Simulation summary

crystal & space group & system & measured & functional & computed bandgap [eV] \\
\hline
1T-tungsten diselenide & P$\bar{3}$m1, No. 164 & - & WSe2 (P63/mmc): band gap 1.23 eV & r2SCAN+D3(BJ) & 0.00 \\
monoclinic K$_4$CuAgSbBi & Cm, No. 8 & uniaxial strain ∥ [001]: +0.5% & - & GW (G0W0@r2SCAN) & 1.74 \\
TiSn3S8 & P3m1 & -1% uniaxial strain along [1-100] & - & HSE06+D3(BJ) & 1.35 \\
rhombohedral Ti$_4$Ir$_2$Co & R$\bar{3}$m, No. 166 & - & - & PBEsol+DMFT & 0.00 \\
V3O & I-42m & - & - & HSE06 & 0.00 \\
triclinic ordered Cu$_2$Zn$_{0.5}$Cd$_{0.5}$SiS$_2$Se$_2$ & P1, No. 1 & - & - & HSE06 & 1.97 \\
TaNbNi2Si2 & Pmn21 & at 8 GPa & - & PBEsol & 0.00 \\
tetragonal SnC$_9$Si$_2$ & P$\bar{4}$m2, No. 115 & - & - & EV93 & 0.00 \\
orthorhombic TaIr$_2$Co & Ama2, No. 40 & - & - & HSEsol+SOC & 0.00 \\
trigonal AlGeTe$_3$ & P$\bar{3}$1m, No. 162 & cell parameters taken from InGeTe$_3$ & - & N12-SX & 1.35 \\
triclinic C$_5$H$_{12}$Cl$_2$N$_4$OZn & P$\bar{1}$, No. 2 & pressure: 3 GPa & - & HSE06+D3(BJ) & 5.64 \\
tetragonal Mg$_3$Y$_4$Ag & P4/mmm, No. 123 & (110) plane strained biaxially by -0.5% & - & HSE06 & 0.00 \\
C5H8F4N2O & C2/c & -0.75% biaxial strain in the (001) plane & - & DD-r2SCANH & 9.35 \\
hexagonal MoTaS$_4$ & P$\bar{6}$m2, No. 187 & uniaxially strained by -1.5% along [0001], zero transverse strain & - & r2SCAN-L & 0.00 \\
monoclinic SnReS$_4$ & C2/m, No. 12 & - & - & r2SCAN-L & 0.00 \\
Zr3Ni4Sb2As2 & I-42m & - & - & B1WC & 1.03 \\
trigonal ordered SrAl$_{0.5}$Ga$_{0.5}$SnH & P3m1, No. 156 & - & - & DSH & 0.83 \\
cubic strontium ferrate(IV) & - & (111) plane strained biaxially by +1% & SrFeO3 (Pm-3m): band gap 0.0 eV (film, ellipsometry) & optPBE-vdW & 0.00 \\
monoclinic SbAs$_3$Se$_6$ & P2$_1$/m, No. 11 & uniaxially strained by +1.6% along [100], zero transverse strain & - & MN15 & 2.33 \\
tetragonal Cd$_4$SnO$_5$ & I4/mmm, No. 139 & - & - & r2SCAN & 0.00 \\
SrPbLa2CoTe2O12 & R3, #146 & on the lattice of BaSrLa2CoTe2O12 & - & r2SCAN50 & 7.22 \\
scheelite-type calcium molybdate & - & - & band gap 3.79 eV (tetragonal scheelite, powder, UV-vis diffuse reflectance) & LDA & 3.51 \\
orthorhombic TaGeW$_2$Si$_2$ & Amm2, No. 38 & pressure: 20 GPa & - & HSEsol & 0.00 \\
triclinic C$_6$H$_{11}$NO$_5$ & P1, No. 1 & pressure: 1 GPa & - & DD-PBE0 & 8.83 \\
monoclinic SnPt$_2$SeS$_2$ & C2/m, No. 12 & - & - & vdW-DF2 & 0.00 \\
triclinic ordered PdSi$_{2.5}$Ge$_{0.5}$P$_2$ & P1, No. 1 & uniaxially strained by -4.5% along [010], zero transverse strain & - & rev-vdW-DF2 & 0.21 \\
monoclinic CaMgHg$_2$Zn$_3$S$_7$ & Cm, No. 8 & pressure: 1.5 GPa & - & HSE06 & 2.46 \\
tetragonal BaRu$_2$SbP & I4mm, No. 107 & cell parameters taken from BaRu$_2$AsP & - & BLYP & 0.00 \\
monoclinic Mg$_2$PdAu$_3$Zn$_{10}$ & Cm, No. 8 & - & - & PBEsol & 0.00 \\
Ca2HfGeO6 & I4/m & - & - & optB88-vdW & 3.78 \\
Pb5SnSTeSe4 & Cm & - & - & HSE06 & 0.45 \\
cubic Li$_2$ZnTi$_3$O$_8$ & P2$_1$3, No. 198 & (001)-plane biaxial strain: +1.6%, cell clamped out of plane & - & r2SCAN50 & 8.44 \\